DFT results

Compound & Space group & System & Theory & Result & expt. \\
\hline
monoclinic Ca$_{5}$MnO$_{6}$ & C2/m, No. 12 & - & r2SCAN+U & mass density 3.66 g/cc; energy relative to competing phases 16 meV atom⁻¹ & - \\
monoclinic ordered CuGaTe$_{1.5}$S$_{0.5}$ & C2, No. 5 & - & derived from AMSET without the carriers' screening of phonons (r2SCAN's bands fitted to HSE06's, with spin-orbit coupling), and from the phonons' Boltzmann equation (r2SCAN) & maximum p-type thermoelectric figure of merit at 600 K (κ$_{L}$ scaled from 300 K) 0.337 & - \\
willemite-type Zn$_{2}$GeO$_{4}$ & - & - & r2SCAN+rVV10 & bulk elastic modulus 123 GPa & bulk modulus = 117.8 GPa (powder, 295 K, synchrotron X-ray diffraction in a diamond anvil cell) \\
θ-Al$_{2}$O$_{3}$ & - & - & the Bethe-Salpeter equation (on r2SCAN's bands) & S$_{1}$ exciton binding energy (BSE) 0.590 eV; singlet–triplet energy gap ΔE$_{ST}$ 123.7 meV; lowest bright exciton oscillator strength for optimally polarised light 5.1 per nm³; total oscillator strength of the lowest bright exciton 1.70 per nm³; splitting between the lowest singlet and the first non-dark singlet 0.000 meV; first bright exciton energy above S$_{1}$ 0.000 meV & Al2O3 (R-3c): exciton binding = 0.13 eV (from a model of the critical points, by vacuum ultraviolet spectroscopy) \\
hexagonal InZr$_{4}$N$_{3}$ & P6$_{3}$/mmc, No. 194 & - & r2SCAN meta-GGA & volume per atom 14.7 Å^3/atom & - \\
cubic ordered In$_{0.75}$Al$_{0.25}$P & P$\bar{4}$3m, No. 215 & - & strained cells' levels (r2SCAN, without spin-orbit coupling) & hole deformation potential 1.7 eV & - \\
β-BiNbO$_{4}$ & - & - & r2SCAN meta-GGA & mass density 7.36 g/cc; energy relative to competing phases 8 meV atom⁻¹; E$_{coh}$ per atom 5.64 eV/atom & BiNbO4 (phase not stated): density = 7.297 g/cm³ (from XRD lattice parameters) \\
BaBS3 & P1 & - & r2SCAN+rVV10 & calculated bandgap energy 1.88 eV & - \\
hexagonal Sr$_{2}$Rh$_{12}$Sn$_{7}$ & P$\bar{6}$, No. 174 & wavelength: 633, thickness: 10 & DFT (PBEsol) & minimum principal-axis plasma energy ħω_p,min 1.43 eV; median-to-maximum ratio of the plasma frequencies along the three principal axes 0.60; reflectance at 633 nm 59 %; plasmonic quality factor −ε$_{1}$/ε$_{2}$ at 633 nm 0.27; CIELAB lightness 80; a* (CIE 1976 L*a*b*) 0.00 & - \\
NiTi2O5 & Cmcm & - & r2SCAN meta-GGA & formation energy per atom -2.78 eV/atom & - \\
monoclinic Sr$_{3}$La$_{4}$O$_{9}$ & Cc, No. 9 & - & a photodiode's simulation (drift-diffusion, with HSE06's gap and AMSET on r2SCAN's bands) & QE (λ = 193 nm) 100 % & - \\
orthorhombic Mg$_{2}$ZnSeS$_{2}$ & Cmc2$_{1}$, No. 36 & - & r2SCAN, Reuss's bound at 300 K & bulk modulus in the Reuss approximation at room temperature from the r2SCAN meta-GGA 59.7 GPa & - \\
orthorhombic MgIr$_{2}$ & Cmcm, No. 63 & - & r2SCAN+rVV10 & current spin polarisation (positive for majority spin) 0.00 %; v$_{F}$ (rms) 2.82 10⁵ m/s; minimum plasma energy ħω_p over all directions 2.80 eV; ρ × λ 11.3 10⁻¹⁶ Ω m²; ρλ along the best axis 9.2 10⁻¹⁶ Ω m²; resistivity–mean free path product along the least favorable axis 18.8 10⁻¹⁶ Ω m² & - \\
monoclinic SnO(SeO$_{4}$) & C2/c, No. 15 & - & r2SCAN+rVV10 & volume per atom 14.1 Å^3/atom & - \\
tetragonal Ga$_{4}$GeSb$_{2}$Se & I$\bar{4}$2m, No. 121 & - & r2SCAN+rVV10 & largest principal value of the r2SCAN BTE lattice thermal conductivity tensor at room temperature 10.20 W/mK & - \\
NaCl-type PaC & - & - & r2SCAN meta-GGA & formation energy per atom -0.58 eV/atom & - \\
PbZr3O4F6 & Fm-3m & - & r2SCAN meta-GGA & mass density 6.67 g/cc; energy relative to competing phases -33 meV atom⁻¹; E$_{coh}$ per atom 6.26 eV/atom & - \\
monoclinic ordered LaI$_{1.5}$Cl$_{1.5}$ & Cm, No. 8 & temperature: 300 & r2SCAN+rVV10 & lattice thermal conductivity κ$_{L}$ in the c direction at room temperature from the phonon BTE with the r2SCAN functional 0.59 W/mK & - \\
orthorhombic RbLaF$_{4}$ & Pnma, No. 62 & - & Boltzmann equation in the hybrid HSE06 & relative coherence contribution to the lattice thermal conductivity at room temperature (BTE, HSE06) 20.00 %; HSE06 Boltzmann-transport lattice thermal conductivity anisotropy (highest/lowest direction) at room temperature 1.99; phonon thermal conductivity κ$_{ph}$ in the direction where it is lowest, from the Boltzmann equation with HSE06 at room temperature 1.14 W/mK; average phonon linewidth-to-frequency ratio at room temperature from the Boltzmann transport equation with HSE06 4.80 %; directionally averaged HSE06 κ$_{L}$ at room temperature 1.69 W/mK & - \\
orthorhombic LiSc$_{2}$Pt$_{2}$ & Immm, No. 71 & - & Ziman's formula (on r2SCAN's electron-phonon coupling, with PBEsol's spin-orbit correction) & phonon-limited (1/ρ)(dρ/dT) at room temperature 0.364 % per K & - \\
tetragonal Ta$_{3}$Mo$_{3}$N$_{4}$ & P4mm, No. 99 & - & r2SCAN+rVV10 & width of the energy window where the principal components of Re ε differ in sign 0.15 eV; CIELAB chroma 4; CIELAB lightness 77; a* (CIE 1976 L*a*b*) 0.00; b* 4; minimum principal-axis plasma energy ħω_p,min 1.27 eV & - \\
tetragonal ZnScGaO$_{4}$ & P4$_{3}$22, No. 95 & (210) slab & r2SCAN+rVV10 & specific surface energy 1.65 J/m² & - \\
orthorhombic Y$_{2}$MoO$_{5}$ & Pnma, No. 62 & - & r2SCAN+U & volume per atom 11.4 Å^3/atom & - \\
monoclinic Al$_{10}$Si$_{2}$O$_{19}$ & Pm, No. 6 & - & r2SCAN+rVV10 & phononic thermal conductivity κ$_{ph}$ parallel to the crystallographic a axis at room temperature from the BTE at the r2SCAN level 7.55 W/mK; r2SCAN lattice thermal conductivity κ$_{L}$ in the b direction at room temperature from the phonon Boltzmann equation 33.71 W/mK; lattice thermal conductivity κ$_{L}$ in the c direction at room temperature from the phonon BTE with the r2SCAN functional 7.06 W/mK; mean free path above which phonons carry half of the heat at room temperature (Boltzmann transport, r²SCAN) 27.1 nm; mean κ$_{lat}$ at room temperature with no phonon–isotope scattering (r2SCAN phonon BTE) 16.15 W/mK; four-phonon (4ph) share of scattering among the phonons responsible for heat transport at room temperature from the Peierls–Boltzmann equation in r2SCAN 8.6 % & - \\